Hf2Ti3Mo3N8 (Pm) by PET-MAD-S 1.6 (machine-learned potential) => atomic volume 10.4 Å³ per atom
MgSn2ZnO4 (P4/nmm) by MACE-MPA-0+D3(BJ) (machine-learned potential) => atomic volume 14.7 Å³ per atom
A15 trivanadium silicide by AM05 => atomic volume 12.6 Å³ per atom; vs expt.: volume = 13.03 Å³/atom (diffraction)
Ba2LaAg3O7 (Pmmm) by GGA-PBEsol => atomic volume 15.5 Å³ per atom
HfO2 (P42/nmc) by revPBE => atomic volume 11.6 Å³ per atom; vs expt.: HfO2 (P21/c): volume = 11.53 Å³/atom (diffraction)
parascandolaite (potassium trifluoromagnesate) by GGA-PBE => atomic volume 13.2 Å³ per atom; vs expt.: volume = 12.70 Å³/atom (diffraction)
V2IrNiSi2 (R3m) by SCAN => atomic volume 14.4 Å³ per atom
Pd2Ir2GeSi (P-6m2) by MACE-MPA-0 (machine-learned potential) => atomic volume 14.2 Å³ per atom
NbMo3N4 (P-6m2), -2% biaxial strain in the (10-10) plane by PET-OMat-S (machine-learned potential) => atomic volume 10.1 Å³ per atom
wurtzite GaP (P63mc), +1.6% uniaxial strain along [11-20] by CHGNet 0.3.0 (machine-learned potential) => atomic volume 20.9 Å³ per atom; vs expt.: unstrained GaP (F-43m): volume = 20.24 Å³/atom (diffraction)
ordered In0.5Sc0.5N (P-4m2) by GGA-PBE => atomic volume 15.5 Å³ per atom
BaMn2P2O8 (P-3) by PBE+U => atomic volume 16.5 Å³ per atom
Sr5Hg4Al (P4/mmm) by PBE+rVV10L => atomic volume 31.2 Å³ per atom
Ta2CuAl (Pmmm) by GGA-PBEsol => atomic volume 15.5 Å³ per atom
ScAlO3 (scandium orthoaluminate) (C2/m), +0.8% biaxial strain in the (001) plane by rigid-ion Morse (force field) => atomic volume 11.0 Å³ per atom; vs expt.: unstrained ScAlO3 (Pnma): volume = 9.30 Å³/atom (293 K, diffraction)
SnPbSe2 (R-3m) by GGA-PBE => atomic volume 28.8 Å³ per atom
EuGa2S2Se2 (Pm) by GGA-PBE => atomic volume 25.3 Å³ per atom
WMoSTe3 (P3m1), +2% biaxial strain in the (0001) plane by rev-vdW-DF2 => atomic volume 24.0 Å³ per atom
HfSi3C4 (P3m1) by GGA-PBE => atomic volume 11.8 Å³ per atom
LiMgIn2 (F-43m) by PET-MAD-S 1.6 (machine-learned potential) => atomic volume 22.1 Å³ per atom
LuZnAlC2 (P-4m2) by GGA-PBE => atomic volume 14.2 Å³ per atom
InGaAlP3 (P3m1) by GGA-PBEsol => atomic volume 21.9 Å³ per atom
löllingite-type ruthenium diarsenide, +2.4% biaxial strain in the (001) plane by MS2 => atomic volume 17.1 Å³ per atom; vs expt.: unstrained RuAs2 (Pnnm): volume = 16.61 Å³/atom (diffraction)
ordered Sn0.25Si0.75 (P3m1), +3.6% uniaxial strain along [1-100] by GGA-PBEsol => atomic volume 23.7 Å³ per atom
Sr3Hf3Al16 (C2/m), -1% biaxial strain in the (001) plane by GGA-PBE => atomic volume 20.5 Å³ per atom
rosiaite (lead metaantimonate) by r²SCAN => atomic volume 14.7 Å³ per atom; vs expt.: volume = 14.54 Å³/atom (diffraction)
TiSiO4 (titanium orthosilicate) (P63mc) by GGA-PBE => atomic volume 21.0 Å³ per atom
YScO3 (yttrium orthoscandate) (P63/mmc), +1.6% uniaxial strain along [1-100] by GGA-PBE => atomic volume 13.8 Å³ per atom
alpha-Ga4GeO8 (C2/m) by MACE-MPA-0 (machine-learned potential) => atomic volume 11.3 Å³ per atom; vs expt.: volume = 10.84 Å³/atom (diffraction)
Mo2VReS8 (Pmm2), +2.4% biaxial strain in the (010) plane by PBE+D3(BJ) => atomic volume 17.3 Å³ per atom
Cs5AgTe3 (P-62m) by PET-OMat-S (machine-learned potential) => atomic volume 57.2 Å³ per atom
Hf2PtNiSn2 (R3m), +1.5% biaxial strain in the (0001) plane by GGA-PBEsol => atomic volume 20.0 Å³ per atom